CuSbS2 (Pnma): theory against experiment

### Direct gap
| source | value | notes |
|---|---|---|
| optB88-vdW | 1.00 eV | calculated |
| HSE06+D3 | 1.88 eV | calculated |
| GLLB-SC | 2.00 eV | calculated |
| RPBE | 0.92 eV | calculated |
| GGA-PBEsol | 0.94 eV | calculated |
| PBE+D3 | 0.97 eV | calculated |
| B3LYP | 2.29 eV | calculated |
| LDA+U | 1.22 eV | calculated |
| GGA-PBE | 0.69 eV | calculated |
| r²SCAN | 0.88 eV | calculated |
| HSEsol | 1.71 eV | calculated |
| HSE | 1.67 eV | calculated |
| LDA | 0.85 eV | calculated |
| PBE+D3(BJ) | 0.98 eV | calculated |
| measured | 1.6 eV | smallest direct gap, 300 K, optical absorption |

### Longitudinal speed of sound
| source | value | notes |
|---|---|---|
| r2SCAN+D3, from the elastic constants | 4.38 km/s | calculated |
| measured | 3.13 km/s | single crystal, ultrasound |

### Volume
| source | value | notes |
|---|---|---|
| r²SCAN | 22.3 Å³/atom | calculated |
| r2SCAN+rVV10 | 22.24 Å³/atom | calculated |
| HSEsol | 20.13 Å³/atom | calculated |
| PET-OMat-S (machine-learned potential) | 21.21 Å³/atom | calculated |
| PET-MAD-S 1.6 (machine-learned potential) | 20.93 Å³/atom | calculated |
| PBE+D3(BJ) | 20.04 Å³/atom | calculated |
| GGA-PBEsol | 20 Å³/atom | calculated |
| HSE06+D3 | 19.7 Å³/atom | calculated |
| HSE | 23.41 Å³/atom | calculated |
| RPBE | 22.28 Å³/atom | calculated |
| PET-OMAD-S+D3(BJ) (machine-learned potential) | 19.11 Å³/atom | calculated |
| GGA-PBE | 23.61 Å³/atom | calculated |
| PET-OMAD-S (machine-learned potential) | 20.02 Å³/atom | calculated |
| measured | 20.69 Å³/atom | diffraction |

### Formation energy
| source | value | notes |
|---|---|---|
| r²SCAN | -0.27 eV/atom | calculated |
| GGA-PBEsol | -0.295 eV/atom | calculated |
| r2SCAN+rVV10 | -0.231 eV/atom | calculated |
| PBE+D3(BJ) | -0.342 eV/atom | calculated |
| HSE | -0.288 eV/atom | calculated |
| PET-OMAD-S+D3(BJ) (machine-learned potential) | -0.367 eV/atom | calculated |
| HSE06+D3 | -0.326 eV/atom | calculated |
| GGA-PBE | -0.22 eV/atom | calculated |
| PET-OMAD-S (machine-learned potential) | -0.296 eV/atom | calculated |
| HSEsol | -0.341 eV/atom | calculated |
| measured | -126.9 kJ/mol, or -0.3288 eV/atom | formation enthalpy, powder, 298 K, EMF with a Cu+ solid electrolyte |
| measured | -119 kJ/mol, or -0.308 eV/atom | formation enthalpy, 298 K, EMF |
| measured | -127 kJ/mol, or -0.329 eV per atom | formation enthalpy, at 298 K, by electromotive force measurements |

### Bulk modulus
| source | value | notes |
|---|---|---|
| r²SCAN | 21 GPa | calculated |
| measured | 49 GPa | single crystal, synchrotron single-crystal XRD in neon |

### Band gap
| source | value | notes |
|---|---|---|
| HSEsol | 1.44 eV | calculated |
| LDA (VWN) | 0.66 eV | calculated |
| optB88-vdW | 0.73 eV | calculated |
| r2SCAN+rVV10 | 0.90 eV | calculated |
| GGA-PBE | 0.64 eV | calculated |
| HSE | 1.51 eV | calculated |
| r²SCAN | 0.84 eV | calculated |
| B3LYP | 1.99 eV | calculated |
| GLLB-SC | 1.59 eV | calculated |
| GGA-PBEsol | 0.62 eV | calculated |
| RPBE+D3 | 0.64 eV | calculated |
| PBE+D3 | 0.64 eV | calculated |
| PBE+D3(BJ) | 0.64 eV | calculated |
| LDA | 0.56 eV | calculated |
| measured | 1.5 eV | - |